PET-OMat-S (machine-learned potential) run on MgHgZn2S4 in R3m finished: C44 = 20.58 GPa, Poisson's ratio (Hill) = 0.322, longitudinal wave velocity of the polycrystalline aggregate = 4.505 km/s, polycrystalline shear wave velocity = 2.308 km/s, θ_D^el = 272.6 K
PBEsol run on tetragonal intermetallic NbRh₂Al₃ in P4/mmm finished: volume = 14 Å3/atom
r²SCAN run on trigonal VSiGe in P3₂12 finished: volume = 13 Å3/atom
HSE06 run on rhombohedral Sn₄SSe₂Te in R3m, keeping the Ge₄SSe₂Te lattice finished: computed energy gap = 0.0 eV
PBEsol run on CaSO2 in Aea2 finished: volume = 14 Å3/atom
DD-r2SCANH run on Al6PAs5 in C222, -0.75% biaxial strain in the (001) plane finished: computed minimum direct band gap = 2.298 eV
BEEF-vdW run on VAu4 in Fmmm finished: DOS within ~0.4 eV of E_F = 0.735 states/eV per atom
r²SCAN run on orthorhombic intermetallic WRuIrRh in Pmmm finished: DOS within ~0.2 eV of E_F = 0.434 states/eV per atom, mean Fermi speed = 5.920 10⁵ m/s, intraband plasma frequency ω_p (isotropic average) = 5.750 eV, ⟨ρλ⟩ (orientational average) = 10.81 10⁻¹⁶ Ω m²
PET-OMat-S (machine-learned potential) run on tetragonal intermetallic Ca₄La₄IrRu in I4/mmm, -0.5% equibiaxial strain in (001) (remark: without LO-TO splitting) finished: highest phonon wavenumber at q = 0 (without LO–TO splitting) = 214 cm^-1
LAK run on rhombohedral beryllium cadmium selenide Be₂Cd₃Se₅ in R3m finished: CBM effective mass = 0.19 m0
PET-MAD-S 1.6 (machine-learned potential) run on GaAlB3N5 in R3m finished: minimum optical phonon frequency ω_min at the Γ point (imaginary modes negative) = 129.1 cm^-1, isotropic average of the lattice thermal conductivity tensor at 300 K = 50.57 W m⁻¹ K⁻¹, κ_ph(300 K) perpendicular to the c axis = 64.04 W m⁻¹ K⁻¹, isotopically pure lattice thermal conductivity κ_pure at 300 K, averaged over x, y and z = 53.85 W m⁻¹ K⁻¹
r²SCAN run on cubic nickel zinc arsenide NiZnAs in F-43m finished: ΔH_f = -0.3 eV/atom
r²SCAN run on rhombohedral magnesium chromium chloride MgCrCl₆ in R-3 finished: polycrystalline shear wave velocity = 2.779 km/s, θ_D^el = 330.5 K
HSE06 run on tetragonal intermetallic Nb₂Fe in I4/mcm finished: DOS within ~0.2 eV of E_F = 0.608 states/eV per atom
vdW-DF2 run on B1 cesium fluoride, +1.5% equibiaxial strain in (001) finished: volume = 29 Å3/atom; vs experiment: unstrained CsF (Fm-3m): volume 27.11 Å³/atom (diffraction)
r²SCAN run on La2YScO6 in R3 finished: ε_∞ (isotropic average) = 4.227, long-wavelength refractive index n_∞ averaged over polarisation directions = 2.056, birefringence (n_e − n_o) = -0.047
HSE06 run on rhombohedral ordered Si₀.₁₂₅Ge₀.₈₇₅ in R3 finished: ΔH_f = 0.2 eV/atom
MACE-MPA-0 (machine-learned potential) run on monoclinic intermetallic Ta₂Cu in P2₁/m finished: volume = 16 Å3/atom
N12 run on tetragonal NbAs (niobium arsenide) in I4₁md, shear strain of +5.4% between the [100] and [001] directions finished: computed energy gap = 0.0 eV; vs experiment: unstrained NbAs (I41md): band gap 0 eV (a metal, no gap)
r²SCAN run on MgHg2Te3 in Imm2 finished: harmonic mean of the directional hole effective masses = 0.162 m0
PBEsol run on BaMgAu2Ga in I-4m2 finished: ΔH_f = -0.6 eV/atom
PET-OMat-S (machine-learned potential) run on trigonal ordered Sn₀.₂₅Si₀.₂₅Ge₀.₅ in P3m1, +1% equibiaxial strain in (0001) finished: volume = 26 Å3/atom
PET-OMat-S (machine-learned potential) run on tetragonal intermetallic Mn₄Ru₂Al₃Ga₃ in I4/mmm finished: highest zone-center phonon frequency of the computed cell = 320.7 cm^-1
PET-OMAD-S (machine-learned potential) run on orthorhombic intermetallic MoAl in Cmmm finished: VRH shear modulus G = 78.61 GPa, Young's modulus (Voigt–Reuss–Hill average) = 206.7 GPa, Poisson's ratio (Hill) = 0.315, longitudinal wave velocity of the polycrystalline aggregate = 6.511 km/s, polycrystalline shear wave velocity = 3.386 km/s, θ_D^el = 458.6 K
r2SCANh+SOC run on rhombohedral Be₂Zn₅S₅Te₂ in R3m finished: computed minimum direct band gap = 1.056 eV
PBEsol run on In2Ga3P3As2 in R3m (remark: without LO-TO splitting) finished: highest phonon wavenumber at q = 0 (without LO–TO splitting) = 361 cm^-1
LDA (VWN) run on rhombohedral calcium indium tin oxide CaIn₂SnO₆ in R3, pressurized to 12 GPa finished: computed energy gap = 2.1 eV
r²SCAN run on LiO in P-62m finished: volume = 8 Å3/atom; vs experiment: LiO (P63/mmc): volume 8.37 Å³/atom (diffraction)
PET-OMat-S (machine-learned potential) run on rhombohedral thallium yttrium telluride TlYTe₂ in R3m, keeping the TlBiTe₂ lattice finished: minimum optical phonon frequency ω_min at the Γ point (imaginary modes negative) = 36.39 cm^-1
LDA run on hexagonal strontium platinum phosphide SrPtP in P-6m2 finished: DOS within ~0.2 eV of E_F = 0.433 states/eV per atom, mean Fermi speed = 6.492 10⁵ m/s
r²SCAN run on orthorhombic V₂W₂CN₃ in Pmm2 finished: ΔH_f = -0.6 eV/atom
TM run on rhombohedral Cd₃Be₂S₄Te in R3m (remark: doubtful: it includes the strain energy of another functional's geometry) finished: ΔH_f = -0.6 eV/atom